{"formula": "K8Al2O7", "sg": "P21/c", "xc": "r²SCAN", "density ρ [g/cc]": 2.66, "signed distance to the hull of all other phases (positive above) [meV/atom]": 36, "E_coh per atom [eV atom⁻¹]": 3.96}
{"formula": "Sc3As2Se", "sg": "Immm", "case": "(1 0 3) slab", "xc": "r²SCAN", "surface energy [J/m^2]": 0.68}
{"formula": "GaAlN2", "sg": "Pmc21", "case": "temperature: 300, bands: hse06, carriers: holes, doping: 19", "xc": "perturbation theory (r2SCAN)", "high-frequency dielectric constant used as input to AMSET": 4.8}
{"formula": "WRe2N", "sg": "P-6m2", "xc": "r²SCAN", "density ρ [g/cc]": 18.84, "E_coh per atom [eV atom⁻¹]": 6.94, "density of states at the Fermi energy [per eV per atom]": 0.547}
{"formula": "ScCo2In", "sg": "Pmma", "case": "double counting: fixed, bands: r2scan, kelvin: 600", "xc": "r2SCAN+DMFT at 600 K with a fixed double counting", "relative resistivity variation (assumed scattering rate 1/τ → 0.1/τ) [%]": 49}
{"formula": "Ag2Bi4WO10", "sg": "Pc", "case": "(0 1 0) slab", "xc": "r2SCAN+rVV10", "surface energy [J/m^2]": 0.98}
{"formula": "PdSiSe", "sg": "Pca21", "xc": "r2SCAN+rVV10", "shear modulus of elasticity [GPa]": 63, "Young's modulus (Y) [GPa]": 161}
{"formula": "Sc3Se4", "sg": "Cmmm", "xc": "r2SCAN, for the best-conducting or the mean polarisation", "energy of the first plasmon for the polarisation of highest conductivity or averaged over polarisations [eV]": 1.19}
{"formula": "Rb3ReO5", "sg": "P-1", "xc": "r²SCAN", "magnetic moment [μB/atom]": 0.00}
{"formula": "NbNCl", "sg": "Pmmn", "xc": "r2SCAN, for the best-conducting or the mean polarisation", "ħω at interband Im ε = 1 (best-conducting or mean polarization) [eV]": 0.68, "energy of the first plasmon for the polarisation of highest conductivity or averaged over polarisations [eV]": 2.58}
{"formula": "AlZrV2O6", "sg": "R3", "xc": "r²SCAN", "density ρ [g/cc]": 5.05, "signed distance to the hull of all other phases (positive above) [meV/atom]": 95, "E_coh per atom [eV atom⁻¹]": 6.58}
{"formula": "ZrNbAs", "sg": "Pnma", "xc": "r²SCAN", "magnetic moment [μB/atom]": 0.00}
{"formula": "MnGeO4", "sg": "Cmmm", "xc": "HSE", "calculated band-gap energy [eV]": 2.47}
{"formula": "RbPd2P2", "sg": "C2/c", "case": "(001) surface", "xc": "r²SCAN", "surface energy [J/m^2]": 0.34}
{"formula": "KPt2In", "sg": "I-42d", "xc": "HSE", "calculated band-gap energy [eV]": 0.00}
{"formula": "FeSeS", "sg": "Pmn21", "xc": "r2SCAN+rVV10, quasi-harmonic to first order", "average linear CTE at 300 K (r2SCAN) [×10⁻⁶ K⁻¹]": 8.3, "mean linear CTE (300–1000 K, r2SCAN) [×10⁻⁶ K⁻¹]": 9.3, "r2SCAN-calculated mean Grüneisen constant at 300 K": 1.46, "r2SCAN thermal pressure coefficient at 300 K [MPa/K]": 3.50}
{"formula": "Sc4HfP5", "sg": "P63/mmc", "case": "(10-12) slab", "xc": "r²SCAN", "surface energy [J/m^2]": 1.35}
{"formula": "BaWC2", "sg": "Pnma", "xc": "r²SCAN", "shear modulus of elasticity [GPa]": 41, "Young's modulus (Y) [GPa]": 105}
{"formula": "Cs2Ni2(SeO4)3", "sg": "P213", "case": "temperature: 300", "xc": "r2SCAN+U", "remark": "without scattering by spins", "r2SCAN+U Boltzmann-transport lattice thermal conductivity κl along the highest-κ direction at 300 K [W/m-K]": 1.16, "r2SCAN+U BTE mean phonon thermal conductivity at 300 K neglecting phonon-isotope scattering [W/m-K]": 1.16, "r2SCAN+U phonon thermal conductivity in the a direction at 300 K from Boltzmann transport theory [W/m-K]": 1.16, "lattice contribution to the thermal conductivity along b at 300 K (Peierls–Boltzmann equation, r2SCAN with a Hubbard U correction) [W/m-K]": 1.16, "phonon thermal conductivity in the c direction at 300 K from the BTE with r2SCAN+U force constants [W/m-K]": 1.16}
{"formula": "Zr2Al5Si", "sg": "P21/m", "case": "(1 0 -2) slab", "xc": "r²SCAN", "WF [eV]": 4.15}
{"formula": "CsMgInS3", "sg": "Cmcm", "xc": "vdW-DF3-opt2", "calculated min. direct gap [eV]": 2.28}
{"formula": "RaHg2Po3", "sg": "Cmcm", "xc": "r2SCAN+D4", "formation enthalpy [eV atom⁻¹]": -0.58}
{"formula": "Be2GeSiN4", "sg": "I-4", "case": "temperature: 300, grain: 1000", "xc": "HSE", "lattice part of the thermal conductivity parallel to c at 300 K (Boltzmann transport theory, HSE06 hybrid DFT) [W/m-K]": 113.29}
{"formula": "Ba11InSb2As7", "sg": "Iba2", "xc": "r2SCAN+rVV10", "cell volume per atom [A^3/atom]": 35.2}
{"formula": "HfSi2O3N2", "sg": "Pbam", "xc": "r²SCAN", "cell volume per atom [A^3/atom]": 11.9}
{"formula": "TeO2", "sg": "Cmc21", "xc": "r2SCAN+rVV10", "cell volume per atom [A^3/atom]": 15.0, "measured": "TeO2 (P41212): volume 14.70 Å³/atom (diffraction)"}
{"formula": "ilmenite CdTiO3", "xc": "r2SCANh", "formation enthalpy [eV atom⁻¹]": -2.57, "measured": "formation enthalpy -1231 kJ/mol, or -2.551 eV/atom (298 K, Barin's thermochemical tables)"}
{"formula": "Sr2PbTi4SnO12", "sg": "Imm2", "xc": "r²SCAN", "density ρ [g/cc]": 5.56, "signed distance to the hull of all other phases (positive above) [meV/atom]": 25, "E_coh per atom [eV atom⁻¹]": 6.11}
{"formula": "TaOBr3", "sg": "P42/m", "xc": "a fit to the RPA's screening (on r2SCAN's bands)", "inverse screening length [Å⁻¹]": 1.12}
{"formula": "BaYAlTiO6", "sg": "Cm", "case": "(1 1 -2) slab", "xc": "r²SCAN", "surface energy [J/m^2]": 1.37}
{"formula": "TiTeS", "sg": "P3m1", "xc": "r2SCAN+rVV10", "cell volume per atom [A^3/atom]": 23.4}
{"formula": "VTcN4H4", "sg": "Pmma", "xc": "an optimally tuned hybrid (PBE-based)", "optimally tuned short-range exact-exchange fraction [%]": 8.3, "spread of the WF selected for tuning [Å²]": 3.56}